DFT results

We ran HSE06 hybrid DFT on a film, in (100) orientation, of MnAu3 (about 8 Å thick) and found that its net spin moment is 1.18 μB/atom.
As measured, Ti3Ir (Pm-3n) has a Debye temperature of 238 K (calorimetric, specific heat). We ran DFT (PBEsol) on Ti3Ir in Fm-3m and found that its elastic stiffness coefficient c44 is 70.90 GPa, its Poisson's ratio from the Hill-averaged bulk and shear moduli is 0.337, its speed of sound (longitudinal, polycrystalline) is 5.417 km/s, its transverse wave speed cT in a polycrystalline solid is 2.685 km/s and its θD^el is 363.9 K.
We ran HSE06 hybrid DFT on the (100) surface of NbCu2 in I4/mmm (5.4 Å film) (remark: doubtful: it includes the strain energy of another functional's geometry) and found that its γ_surf is 2.15 J m-2.
We ran BEEF-vdW on a neutral vacant Se site (VSe) (site 1 of 3) in Pt3TeS2Se3 in P3m1 (36-atom cell, from the pure elements) (remark: doubtful: it includes the strain energy of another functional's geometry) and found that its E_f is 0.78 eV.
We ran r2SCAN meta-GGA on the (100) surface of Ca2Cu3O5 in Cmmm (7.7 Å film) and found that its γ_surf is 1.20 J m-2.
We ran MACE-MPA-0 (machine-learned potential) on Ge2SeTe in R3m and found that its lowest Γ-point phonon frequency excluding acoustic modes (imaginary reported as negative) is 68.18 cm⁻¹.
We ran PBEsol+D3(BJ) on a neutral vacant N site (VN) in K2NaAg3C6N6 in P-31m (36-atom cell) and found that its net μ_spin per cell is 3 μ_B.
We ran LMBJ on a Sn substitutional on In (SnIn) in Li2InGaS4 in I-4 (1 in 4) and found that its theoretical max. energy gap near EF is 2.005 eV and its theoretical HOMO-LUMO energy gap ΔEHL is 0.229 eV.
We ran HSE06 hybrid DFT on RuIr2Cu2Al4(100) surface in I-4m2 (8.1 Å film) (remark: doubtful: it includes the strain energy of another functional's geometry) and found that its γ_surf is -0.03 J m-2.
When β-NaN3 is calculated with HSE06 hybrid DFT, the theoretical max. energy gap near EF is 5.349 eV and the theoretical HOMO-LUMO energy gap ΔEHL is 5.349 eV.
We ran optB88-vdW on Ca2AgN(110) surface in Cmcm (10.4 Å film) and found that its work function Φ is 2.59 eV.
When NaPoSe2(001) surface in I4_1/amd (11.9 Å film) is calculated with r2SCAN meta-GGA, the γ_surf is 0.32 J m-2.
We ran r2SCAN meta-GGA on the (001) surface of BaAuGe2 in Cmcm (11.2 Å film) and found that its work function Φ is 3.35 eV.
When a Na substitutional on Zr (NaZr) in Mg2ScZrAu2Ag2 in P-4m2 (1 in 4) is calculated with AM05 (remark: doubtful: it includes the strain energy of another functional's geometry), the energy of substitution is 0.95 eV.
When a Bi substitutional on Sn (BiSn) in CoB2SnO6 in R-3 (1 in 4) is calculated with optB88-vdW (remark: doubtful: it includes the strain energy of another functional's geometry), the energy of substitution is 1.55 eV.
We ran DFT-LDA on FePtCu2 in P4mm and found that its DOS within ~0.2 eV of EF is 0.642 states/eV per atom, its average Fermi velocity is 4.297 10⁵ m/s, its spin polarization P close to the Fermi level is -41.54 % and its maximum atom-resolved spin moment is 2.541 μ_B.
We ran HSE06 hybrid DFT on RhAuCuZn(110) surface in F-43m (8.5 Å film) and found that its theoretical bandgap is 0.00 eV.
When a N substitutional on O (NO) (site 4 of 4) in monazite-type CaSeO4 (1 in 16) is calculated with HSE06 hybrid DFT, the energy of substitution is 4.83 eV.
When the (001) surface of SrHN in Cmcm (13.6 Å film) is calculated with HISS (remark: doubtful: it includes the strain energy of another functional's geometry), the γ_surf is 0.34 J m-2.
When Pt substituting for Ni in Ru3NiAl4 in I4/mmm (1 in 4) is calculated with HSE06 hybrid DFT (remark: doubtful: it includes the strain energy of another functional's geometry), the energy of substitution is -1.33 eV.
We ran HSE06 hybrid DFT on Rb2PdH2 in I4/mmm and found that its theoretical smallest valence-to-conduction band gap at the same k-point is 2.037 eV and its harmonic average of the effective mass of holes over crystal directions is 1.770 mₑ.
When Ba2Ta2O7(110) surface in C2/m (18.6 Å film) is calculated with HSE06 hybrid DFT, the ionisation energy is 7.09 eV.
When MgZn3Cd2S2Se4 in Cm is calculated with HSE06 hybrid DFT, the mean separation ⟨d⟩ between zinc and its 4 closest neighbors is 2.450 Å and the mean separation ⟨d⟩ between cadmium and its 4 closest neighbors is 2.615 Å.
When Eu2Mg4SiGe3 in Amm2 is calculated with BEEF-vdW, the net spin moment is 1.43 μB/atom.